Calculated properties

- trigonal Ga4In2PSb5 [#156]: DFT-HSE06 calculated band gap Eg 0.00 eV
- rhombohedral MgHg2PbTe4 [#160]: PET-OMAD-S+D3(BJ) (machine-learned potential) atomic volume 35.6 Å^3/atom
- FrCrSe2 [R-3m]: MS2 atomic volume 26.6 Å^3/atom
- orthorhombic ordered Si0.5Ge0.375Sn0.125 [#25], +4.5% (010) biaxial strain, out-of-plane dimension fixed: B3LYP calculated band gap Eg 1.09 eV
- hexagonal Au3YbB2 [#191]: MS2 (remark: 4f levels left out) calculated band gap Eg 0.00 eV
- rhombohedral Sr3B2O6 [#167]: DFT-PBEsol ΔEf -2.95 eV atom⁻¹
- rhombohedral ordered Mg0.5Zn0.5O [#166]: SevenNet-0 (machine-learned potential) atomic volume 9.9 Å^3/atom
- orthorhombic ordered Hf0.5Zr0.5Ta0.5Nb0.5Sn [#40]: DFT-r2SCAN theoretical density 10.28 g/cm3, mean nearest-neighbour (NN) spacing 2.893 angstrom, unit cell dimension a 5.737 angstrom, length of lattice vector b 5.733 angstrom, unit-cell edge length c 15.34 angstrom
- IrAlCoCu [P3m1]: SevenNet-l3i5 (machine-learned potential) VRH shear modulus G 67.10 GPa, aggregate Young's modulus Y (VRH) 180.0 GPa, elastic stiffness coefficient c11 316.3 GPa, elastic stiffness coefficient c12 167.9 GPa, elastic stiffness coefficient c13 112.8 GPa, elastic stiffness coefficient c33 288.9 GPa
- rhombohedral InNa3Cl6 [#146], under an applied pressure of 3 GPa: DFT-HSE06 unit cell dimension a 6.704 angstrom, unit-cell edge length c 17.76 angstrom, theoretical density 2.858 g/cm3, mean nearest-neighbour (NN) spacing 2.552 angstrom, minimum distance from In to its nearest neighbors 2.492 angstrom, longest In bond length in the first coordination shell 2.523 angstrom
- tetragonal GaCoZr4 [#124]: DFT-r2SCAN unit cell dimension a 6.543 angstrom, unit-cell edge length c 5.451 angstrom, theoretical density 7.023 g/cm3, mean nearest-neighbour (NN) spacing 2.709 angstrom
- Ni3Te4 [R-3m], on the lattice of Ni3Se4: DFT (LDA) calculated band gap Eg 0.00 eV
- MgHg2Zn3Te6 [Pmm2]: PET-OMat-S (machine-learned potential) lowest zone-centre optic mode frequency (negative when imaginary) 22.46 cm⁻¹
- Ga6PAs5 [R3]: PET-MAD-S 1.6 (machine-learned potential) ΔEf -0.44 eV atom⁻¹
- monoclinic C4HClN2S2 [#14], under an applied pressure of 1.5 GPa: r2SCAN+D3(BJ) calculated band gap Eg 1.62 eV
- orthorhombic Ni7Mn [#65]: WC near-Fermi-level density of states (DOS, window half-width ≈ 0.2 eV) 1.434 states/eV per atom, spin polarisation near the Fermi level -36.82 %, maximum atom-resolved spin moment 2.908 μ_B
- triclinic C3S8 [#2], under an applied pressure of 1 GPa: r2SCAN+D3(BJ) harmonic average of the effective mass of holes over crystal directions 1.159 mₑ
- Sr2FeWO6 [Fm-3m]: PET-OMat-S (machine-learned potential) atomic volume 12.9 Å^3/atom; vs expt.: Sr2FeWO6 (P21/c): volume = 12.57 Å³/atom (diffraction)
- tetragonal PtLaAs [#109]: DFT-PBEsol near-Fermi-level density of states (DOS, window half-width ≈ 0.2 eV) 0.486 states/eV per atom, VRH shear modulus G 41.13 GPa, aggregate Young's modulus Y (VRH) 110.6 GPa, elastic stiffness coefficient c11 164.6 GPa, elastic stiffness coefficient c12 85.61 GPa, elastic stiffness coefficient c13 89.24 GPa
- BaSr2Ag4 [Immm]: DFT-HSE06 ΔEf -0.27 eV atom⁻¹
- monoclinic Fe2K6O5 [#8]: DFT-PBEsol maximum atom-resolved spin moment 2.886 μ_B
- monoclinic AuAgS [#15]: rev-vdW-DF2 conduction-band effective mass 0.12 mₑ
- rhombohedral In2BaO4 [#166], shear strain of +3.6% between the [1-100] and [11-20] directions: rev-vdW-DF2 conduction-band effective mass 0.37 mₑ
- monoclinic Ni10Pd4CoFe [#12], [010] axis strained uniaxially by +0.5%: DFT-PBEsol longest Ni bond length in the first coordination shell 2.625 angstrom, average Poisson strain -0.169 %